DFT results

Ba₃Ti₂Nb₂O₁₂ (space group R3m, No. 160) by DFT-r2SCAN → average volume per atom 13.8 Å³ per atom
Rb₂PbO₃ (space group Pnma, No. 62) by DFT-r2SCAN → average volume per atom 20.4 Å³ per atom [experiment: volume 20.16 Å³/atom (diffraction)]
ordered CsIn₀.₅Al₀.₅Te₂ (space group C2, No. 5) by r2SCAN+rVV10 → average volume per atom 41.5 Å³ per atom
ZnB₆N₆ (space group P6̄2m, No. 189) by r2SCANh → average volume per atom 11.4 Å³ per atom
Ca₇Mn₈BTe₈O₄₈ (space group P1, No. 1) by r2SCAN+U → average volume per atom 12.4 Å³ per atom
LiCuAl₂S₄ (space group I4̄, No. 82) by DFT-r2SCAN → average volume per atom 18.9 Å³ per atom
ZrNbC₂ (space group P6₃/mmc, No. 194) by DFT-r2SCAN → average volume per atom 12.1 Å³ per atom
BaPtAl (space group R-3m) by r2SCAN+rVV10 → average volume per atom 30.0 Å³ per atom
La2NSe (space group P4/nmm) by DFT-r2SCAN → average volume per atom 24.5 Å³ per atom
Zn₃W₃O₈ (space group R3̄m, No. 166) by DFT-r2SCAN → average volume per atom 13.3 Å³ per atom
gadolinium tantalate (GdTaO₄) (space group C2/c, No. 15) by DFT-r2SCAN → average volume per atom 12.6 Å³ per atom [experiment: GdTaO4 (P2/c): volume 12.61 Å³/atom (diffraction)]
NaZr₈TaC₈Bi₂ (space group P3m1, No. 156) by DFT-r2SCAN → average volume per atom 15.3 Å³ per atom